First-principles data

ScW [P4/nmm]
functional: rSCAN
DOS within ~0.2 eV of EF: 0.731 states/eV per atom
average electron speed at the Fermi level: 3.363 10⁵ m/s

chalcopyrite ZnSiN2
functional: PBEsol
low-frequency dielectric constant: 9.5

TaNb2Si3C6 [P3m1]
functional: MN12-SX
calculated electronic band gap: 0.00 eV

La2AuGe [Fm-3m]
functional: r²SCAN
crystal density: 8.463 g/cm3
average nearest-neighbour interatomic distance: 3.267 Å
unit-cell parameter a: 7.546 Å
Au-site bond length averaged over the 8 nearest neighbours: 3.267 Å

Na2PtS2 [Immm]
functional: r²SCAN
lowest optical phonon frequency at Γ (imaginary shown as negative): 90.99 cm⁻¹
relative permittivity εr (electronic contribution, averaged over directions): 5.792
directionally averaged long-wavelength refractive index: 2.407

NaAg2InCl6 [R3], -1.5% biaxial strain in the (0001) plane
functional: MACE-MPA-0 (machine-learned potential)
mean atomic volume: 25.5 Å^3/atom

ordered AlSe0.5S0.5 [Cm]
functional: PBEsol+D3
remark: doubtful: it includes the strain energy of another functional's geometry
ΔEf: -0.72 eV/atom

cubic GaAs, +2% biaxial strain parallel to (110), zero out-of-plane strain
functional: ωB97X
calculated min. direct gap: 4.954 eV
observed: unstrained GaAs (zincblende, F-43m): band gap 1.42 eV (300 K, spectroscopic ellipsometry)

Ir3Zn [P-6m2], constrained to the Co3Zn lattice
functional: r²SCAN
average nearest-neighbour interatomic distance: 2.471 Å
Ir-site bond length averaged over the 12 nearest neighbours: 2.533 Å

NbPt3 [Pm-3m], (001) biaxial strain, ε = +0.5%
functional: r²SCAN
mean atomic volume: 15.7 Å^3/atom
observed: unstrained NbPt3 (P21/m): volume 15.35 Å³/atom (diffraction)

Y2Sc2Ge2N [I4/mmm]
functional: PET-OMat-S (machine-learned potential)
VRH shear modulus G: 55.81 GPa
polycrystalline Young's modulus (Hill): 138.3 GPa
elastic stiffness c11: 185.3 GPa
elastic stiffness c12: 45.47 GPa
elastic stiffness c13: 46.67 GPa
elastic stiffness c33: 148.6 GPa

LiSrCuF6 [P312], +2.25% uniaxial deformation along [1-100]
functional: mBEEF
net spin moment: 0.22 μ_B/atom

WSnO4 [Pnna], +1.5% biaxial strain in the (100) plane
functional: r2SCAN+SOC
elastic strain energy: 3.582 meV per atom
average in-plane normal stress (+ tensile, − compressive): 2.700 GPa

CsIF [I4/mmm]
functional: PBEsol
lowest optical phonon frequency at Γ (imaginary shown as negative): 31.64 cm⁻¹
relative permittivity εr (electronic contribution, averaged over directions): 3.247
directionally averaged long-wavelength refractive index: 1.802

ordered EuMgSi0.5Ge0.5 [Pmc2_1]
functional: LDA+U
net spin moment: 2.34 μ_B/atom

BaAg2PtAu [I4mm]
functional: MACE-MPA-0 (machine-learned potential)
VRH shear modulus G: 18.42 GPa
polycrystalline Young's modulus (Hill): 50.04 GPa
elastic stiffness c11: 76.50 GPa
elastic stiffness c12: 39.57 GPa
elastic stiffness c13: 53.50 GPa
elastic stiffness c33: 95.15 GPa

La6In2NO [Fm-3m]
functional: r²SCAN
vL (polycrystal): 4.311 km s⁻¹
polycrystalline transverse sound velocity: 2.507 km s⁻¹
elastic-constant Debye temperature TD: 277.2 K

Zr2BTe [R-3m]
functional: HSE12s
lowest optical phonon frequency at Γ (imaginary shown as negative): 132.0 cm⁻¹

LiAuP2 [C2/m]
functional: optB88-vdW
calculated min. direct gap: 1.434 eV

SrCaMgPSb [Cmc21]
functional: r²SCAN
lowest optical phonon frequency at Γ (imaginary shown as negative): 57.03 cm⁻¹
average lattice thermal conductivity at room temperature: 2.999 W m⁻¹ K⁻¹
mean κ_lat of the monoisotopic crystal at room temperature: 3.028 W m⁻¹ K⁻¹

B2 VRu [Pm-3m]
functional: rev-vdW-DF2
mean atomic volume: 13.3 Å^3/atom
observed: volume 13.37 Å³/atom (diffraction)

MnFe2Al3 [Cmmm]
functional: HISS
net spin moment: 0.00 μ_B/atom

Rb3Cd2Cl7 [I4/mmm]
functional: optB88-vdW
calculated electronic band gap: 2.40 eV

ordered Ga0.5Al0.5As0.5Sb0.5 [P3m1], (0001) biaxial strain, ε = -1.2%
functional: r2SCAN+D4
elastic strain energy: 3.583 meV per atom
average in-plane normal stress (+ tensile, − compressive): -1.939 GPa

ordered In0.5Al0.5P0.25Sb0.75 [R3m], -3% biaxial strain parallel to (0001), zero out-of-plane strain
functional: PET-OMat-S (machine-learned potential)
remark: without LO-TO splitting
highest-frequency Γ mode without LO–TO splitting: 419 cm⁻¹

hexagonal-diamond Ge, +2.4% biaxial strain parallel to (11-20), zero out-of-plane strain
functional: vdW-DF3-opt2
elastic strain energy: 12.72 meV per atom
average in-plane normal stress (+ tensile, − compressive): 3.457 GPa

MnW5Si2 [P-4m2]
functional: HSE06
remark: doubtful: a missing or small moment may come from starting with too little spin, or none
ΔEf: 0.20 eV/atom

YScIn2N4 [P4mm], (001) biaxial strain, ε = +1%
functional: SevenNet-l3i5+D3(BJ) (machine-learned potential)
remark: without LO-TO splitting
highest-frequency Γ mode without LO–TO splitting: 608 cm⁻¹

Mg3SSe2 [Immm]
functional: r²SCAN
lowest optical phonon frequency at Γ (imaginary shown as negative): 114.0 cm⁻¹
average lattice thermal conductivity at room temperature: 6.143 W m⁻¹ K⁻¹
mean κ_lat of the monoisotopic crystal at room temperature: 6.260 W m⁻¹ K⁻¹

ordered Ga0.8Al0.2P0.8As0.2 [Imm2]
functional: HSE06
calculated min. direct gap: 2.134 eV

In2Al2N3As [Pmm2], constrained to the Ga2Al2N3As lattice
functional: HSE06
remark: without LO-TO splitting
highest-frequency Γ mode without LO–TO splitting: 773 cm⁻¹

Li4CaSb2 [R-3m]
functional: r2SCANh
calculated electronic band gap: 1.46 eV